{"compound": "RhIr2Cr(100) surface", "space_group": "#119", "system": "5.6 Å film", "method": "PBEsol+DMFT", "maximum dynamically screened moment of a d shell in the paramagnetic state [μB]": 3.985, "maximum equal-time d-shell moment [μB]": 4.140}
{"compound": "InGaP2", "space_group": "R-3m", "method": "DFT-HSE06", "theoretical minimum direct band gap [eV]": 0.618, "measured": "InGaP2 (alloy, F-43m): band gap = 1.9 eV (295 K)"}
{"compound": "MnCoGe", "space_group": "Cmcm", "method": "PET-OMat-S (machine-learned potential)", "atomic volume [Å³/atom]": 12}
{"compound": "Ti4ZrHfN6", "space_group": "#156", "system": "neutral point defect Hf_Ti (site 1 of 4), 48-atom cell", "method": "HISS", "DOS within ~0.4 eV of EF [states/eV per atom]": 0.306}